First-principles data

A neutral Ge vacancy (site 1 of 7) in Ge7Si3 (R3m) (40-atom cell) was studied in DFT-PBE, where its computed gap between filled and empty levels equals 0.000 eV.

Within PBE+D3(BJ), a 2D form of NbSe2 (P63/mmc, no. 194) (number of layers: 3) is found to have a cleavage energy of 0.66 J/m².

Within RPBE, a (1 0 0) slab of CuZrSiAs (P4/nmm, no. 129) (5.5 Å thick layer) is found to have a computed band gap of 0.00 eV.

Within DFT (r2SCAN), a (1 0 0) slab of Ga2Sc2Mg (P4/mbm, no. 127) (10.8 Å thick layer) is found to have a density of states within about 0.2 eV of the Fermi level of 0.821 states/eV per atom.

A (1 0 0) slab of CuLaOS (P4/nmm, no. 129) (6.0 Å thick layer) was studied in DFT-PBE, where its electron affinity equals 2.75 eV.

Within DFT-PBEsol, Cl substituting for O (site 2 of 3) in Al2O3 (R3m) (1 in 21) is found to have a computed widest gap near the Fermi level of 3.681 eV and a computed gap between filled and empty levels of 0.000 eV. In experiments on undoped Al2O3 (α (sapphire), R-3c), the band gap is 8.8 eV.

Within PBE+D3(BJ), a V_S (q = 0) center (site 2 of 6) in MoWS3Se (P3m1, no. 156) (36-atom supercell, elemental reference states) is found to have a defect formation energy of 3.50 eV.

Ir2TaZrSi2 (Pmn21, no. 31) was studied in PW91 (remark: doubtful: it includes the strain energy of another functional's geometry), where its energy of formation equals -0.94 eV per atom.

A (11-20) slab of NbZr3C4 (R-3m, no. 166) (6.6 Å thick layer) was studied in DFT (r2SCAN) (remark: doubtful: it includes the strain energy of another functional's geometry), where its surface energy equals 3.24 J/m².

Within DFT-PBEsol, a P_S center (site 3 of 4) in CdPb4S4Se (Cm, no. 8) (P doping level: 8.33%) is found to have a lattice constant a of 13.62 Å, a lattice constant b of 4.099 Å, a lattice constant c of 10.20 Å, a mean distance from the doped site to its 6 nearest neighbours of 2.832 Å and a change in volume per atom of -0.563 %.

B4As3N (P-43m, no. 215) was studied in DFT-PBEsol, where its shear modulus (Hill average) equals 148.2 GPa, its Young's modulus (Hill average) equals 344.2 GPa, its energy of mixing from BAs and BN in the F-43m structure equals 446.6 meV/atom, its Poisson's ratio (Hill average) equals 0.161, its Vickers hardness (empirical estimate) equals 22.38 GPa and its longitudinal speed of sound in a polycrystal equals 8.468 km/s.

Within DFT-PBE, a (0 1 0) slab of MoNb (Cmmm, no. 65) (13.8 Å thick layer) is found to have a surface energy of 2.43 J/m².

A (0 0 1) slab of RhRu2 (C2/m, no. 12) (18.4 Å thick layer) was studied in DFT-PBEsol, where its surface energy equals 2.83 J/m².

A (010) slab of NiPdGeSi (around 12 Å in thickness, indices relative to the ordered structure's axes, outermost Ge exchanged for Ta) was studied in DFT-PBE, where its mean distance to the nearest neighbour equals 2.397 Å, its height between the outermost atoms equals 10.82 Å and its distance from a replaced site to the nearest atom of the rest of the film equals 2.417 Å.

Within rigid-ion Morse (force field), SnBaO3 (I4/mcm, no. 140) is found to have a volume of 14.0 Å³ per atom. In experiments on SnBaO3 (Pm-3m), the volume is 13.87 Å³/atom (diffraction).

CuHf (Pm-3m, no. 221) was studied in DFT-PBEsol, where its density of states within about 0.2 eV of the Fermi level equals 1.431 states/eV per atom and its mean Fermi velocity equals 2.642 10⁵ m/s.